DFT results

Task: estimate the DFT-PBEsol result for ordered Hg0.5Zn0.5SnTe2 in C2/m, No. 12 (remark: without LO-TO splitting).
Answer: highest Γ-point phonon frequency 134 cm^-1

Task: estimate the DFT-HSE06 result for As4Ba3Cd2Cu2 in P-3m1, No. 164 (remark: without LO-TO splitting).
Answer: highest Γ-point phonon frequency 174 cm^-1

Q: What does DFT-r2SCAN give for Nb3Ti in P4/mmm, No. 123 (remark: without LO-TO splitting)?
A: The highest Γ-point phonon frequency is 226 cm^-1.

Q: What does optPBE-vdW give for silicon-III ((110)-plane biaxial strain: +1.5%) (remark: doubtful: differences from other cells or methods may come from unequal k-meshes, smearings or other settings; without LO-TO splitting)?
A: The highest Γ-point phonon frequency is 426 cm^-1.
When unstrained Si (diamond, Fd-3m) is measured, the highest zone-centre phonon is 521 cm⁻¹ (Raman scattering).

Task: estimate the PET-OMAD-S (machine-learned potential) result for ordered Sc0.5Al0.5N in R-3m, No. 166 (remark: without LO-TO splitting).
Answer: highest Γ-point phonon frequency 738 cm^-1

Task: estimate the DFT-PBEsol result for GeHf2N in P63/mmc, No. 194 ((0001)-plane biaxial strain: +2.4%) (remark: without LO-TO splitting).
Answer: highest Γ-point phonon frequency 517 cm^-1

Q: What does AM05 give for Sc2CH2 in P-3m1 (remark: without LO-TO splitting)?
A: The highest Γ-point phonon frequency is 1132 cm^-1.

Q: What does DFT-r2SCAN give for PbO2 in I41/amd (remark: without LO-TO splitting)?
A: The highest Γ-point phonon frequency is 625 cm^-1.
As measured, PbO2 (P42/mnm) has a highest zone-centre phonon of 653 cm⁻¹ (Raman).

Task: estimate the PET-OMat-S (machine-learned potential) result for ordered Ga0.6Al0.4P0.4Sb0.6 in R3m, No. 160 (sheared by +6.75% between the [11-20] and [1-100] axes) (remark: without LO-TO splitting).
Answer: highest Γ-point phonon frequency 406 cm^-1

Task: estimate the DFT-PBEsol result for Al2As2BP in P3m1, No. 156 (P = 12 GPa) (remark: without LO-TO splitting).
Answer: highest Γ-point phonon frequency 683 cm^-1

Task: estimate the DFT-r2SCAN result for chalcopyrite copper indium telluride (sheared by +1.8% between the [110] and [001] axes) (remark: without LO-TO splitting).
Answer: highest Γ-point phonon frequency 171 cm^-1

Task: estimate the r2SCAN+D3(BJ) result for MoS4Se2W2 in P-6m2, No. 187 (remark: without LO-TO splitting).
Answer: highest Γ-point phonon frequency 436 cm^-1

Q: What does DFT (LDA) give for Sb2S2Te in R3m (remark: without LO-TO splitting)?
A: The highest Γ-point phonon frequency is 246 cm^-1.

Task: estimate the DFT-r2SCAN result for Ba3MgN2O in P4/mmm, No. 123 (remark: without LO-TO splitting).
Answer: highest Γ-point phonon frequency 660 cm^-1

Task: estimate the N12 result for ordered HgSn0.5Si0.5P2 in I-4, No. 82 (remark: without LO-TO splitting).
Answer: highest Γ-point phonon frequency 459 cm^-1

Q: What does r2SCAN+D3(BJ) give for C2Ca2La in R-3m, No. 166 (remark: without LO-TO splitting)?
A: The highest Γ-point phonon frequency is 390 cm^-1.

Task: estimate the r2SCAN+D3(BJ) result for 3R-molybdenum disulphide in R3m, No. 160 (+1% strain applied along the [0001] axis) (remark: without LO-TO splitting).
Answer: highest Γ-point phonon frequency 471 cm^-1
When unstrained MoS2 (P63/mmc) is measured, the highest zone-centre phonon is 470 cm⁻¹ (300 K, infrared reflectivity).

Task: estimate the DFT-HSE06 result for Al4CuIr3 in P4/mmm, No. 123 (remark: without LO-TO splitting).
Answer: highest Γ-point phonon frequency 450 cm^-1

Q: What does DFT-HSE06 give for SbSc2Te in P4/mmm, No. 123 (remark: without LO-TO splitting)?
A: The highest Γ-point phonon frequency is 221 cm^-1.

Q: What does r2SCAN+D3(BJ) give for beryllium sulphide (BeS) in P-3m1, No. 164 (biaxially strained by -3% in the (0001) plane, cell otherwise fixed) (remark: without LO-TO splitting)?
A: The highest Γ-point phonon frequency is 662 cm^-1.

Q: What does DFT-r2SCAN give for Au3In in P4/mmm, No. 123 (remark: without LO-TO splitting)?
A: The highest Γ-point phonon frequency is 156 cm^-1.

Q: What does DFT-r2SCAN give for BaSn2Te4Tl2 in C2/m, No. 12 (remark: without LO-TO splitting)?
A: The highest Γ-point phonon frequency is 147 cm^-1.

Task: estimate the PET-OMat-S (machine-learned potential) result for AgCuMnSiTe4 in I-4 (remark: without LO-TO splitting).
Answer: highest Γ-point phonon frequency 321 cm^-1

Q: What does DFT-r2SCAN give for BaBiO6Sb in P312, No. 149 (with the lattice vectors of BaBiAsO6) (remark: without LO-TO splitting)?
A: The highest Γ-point phonon frequency is 680 cm^-1.

Q: What does DFT-PBEsol give for Mg2Si2Sr in I4/mmm, No. 139 (remark: without LO-TO splitting)?
A: The highest Γ-point phonon frequency is 381 cm^-1.

Task: estimate the DFT-PBEsol result for AlLa3Tl2Y3Zn3 in Imm2, No. 44 (remark: without LO-TO splitting).
Answer: highest Γ-point phonon frequency 239 cm^-1

Q: What does DFT-r2SCAN give for GePW2 in P4mm, No. 99 (remark: without LO-TO splitting)?
A: The highest Γ-point phonon frequency is 315 cm^-1.

Q: What does vdW-DF-cx give for LaBr2 in R3m (+2.4% biaxial strain in the (0001) plane) (remark: without LO-TO splitting)?
A: The highest Γ-point phonon frequency is 180 cm^-1.

Q: What does PET-OMat-S (machine-learned potential) give for GaMoTa in I4mm, No. 107 (remark: without LO-TO splitting)?
A: The highest Γ-point phonon frequency is 220 cm^-1.

Q: What does PET-MAD-S 1.6 (machine-learned potential) give for F6InLa in Fm-3m, No. 225 ((001)-plane biaxial strain: +1%) (remark: without LO-TO splitting)?
A: The highest Γ-point phonon frequency is 587 cm^-1.

Q: What does HISS give for OsPt5 in Cmmm, No. 65 (remark: without LO-TO splitting)?
A: The highest Γ-point phonon frequency is 201 cm^-1.

Task: estimate the DFT-HSE06 result for CsCdYF6 in P312 (remark: without LO-TO splitting).
Answer: highest Γ-point phonon frequency 449 cm^-1